DFT results

crystal, space group, system, functional, result, measured
tetragonal Hf1 O8 Si2 Sn1, I-4m2, -, hybrid DFT (HSE06), theoretical band gap 4.38 eV, -
titanium niobium oxide TiNbO4, -, "(100)-oriented film, ~10 Å slab cut parallel to {110} of the tetragonal parent structure, with S occupying the outermost O sites", DFT (PBE), net magnetization 0.11 μB/atom, -
monoclinic platinum ruthenium nickel silicide Pt2RuNiSi4, Pm, -, DFT (PBEsol), unit-cell parameter a 5.409 Å; b lattice parameter 3.400 Å; lattice parameter c 5.996 Å; mass density 9.971 g/cm3; average nearest-neighbor distance 2.366 Å; mean nearest-neighbour (NN) distance of ruthenium for a coordination number of 10 2.583 Å, -
ilmenite KSbO3, -, "(11-20) slab, 5.5 Å thick film", DFT (PBEsol), IP 5.85 eV, -
cubic ordered CoSi0.25Ge0.75, Im-3m, -, PET-OMat-S (machine-learned potential), polycrystalline shear modulus in the Voigt-Reuss-Hill approximation 24.50 GPa; Hill-averaged Young's modulus 69.91 GPa; highest zone-center phonon frequency of the computed cell 242.2 cm⁻¹; ΔH_mix relative to CoSi (Pm-3m) and CoGe (Pm-3m) 27.17 meV per atom, -
orthorhombic Al1 Ga2 P2 Sb1, Imm2, "neutral P vacancy (V_P) (next to 4 Ga), -2.25% biaxial strain in the (001) plane ({001} in the parent tetragonal cell), 30-atom supercell", DFT (PBEsol), average outward displacement of the defect's nearest neighbors -0.390 Å; max. displacement of host atoms 0.748 Å, -
trigonal bismuth telluride BiTe, P-3m1, "Sb at the Bi position (Sb_Bi) (site 3 of 3), site fraction 1/18", PBE+D3(BJ), unit-cell parameter a 4.410 Å; lattice parameter c 23.81 Å; average bond length at the dopant site (3 nearest neighbors) 2.987 Å; relative change in volume per atom -0.308 %, -
θ-Al2O3, C2/m, -, DFT (PBEsol), unit-cell parameter a 11.83 Å; b lattice parameter 2.923 Å; lattice parameter c 5.641 Å, "a = 11.854, b = 2.904, c = 5.622 Å (neutron powder diffraction, on the paper's own axes)"
rhombohedral calcium hafnium sulfide CaHfS3, R32, -, WC, volume 22.9 Å³/atom, -
rhombohedral ordered Cd0.4Hg0.2Zn0.4S, R3m, "neutral interstitial O (O_i), pure-element reservoirs, 30-atom supercell", DFT (r2SCAN), ΔEf 0.04 eV, -
tetragonal Al1 B1 Sb2, P-4m2, -, MACE-MPA-0 (machine-learned potential), volume 23.8 Å³/atom, -
hexagonal GaTe, P63/mmc, "sheet, 1 layer", PBE+D3, conduction band minimum below the vacuum level 3.80 eV, -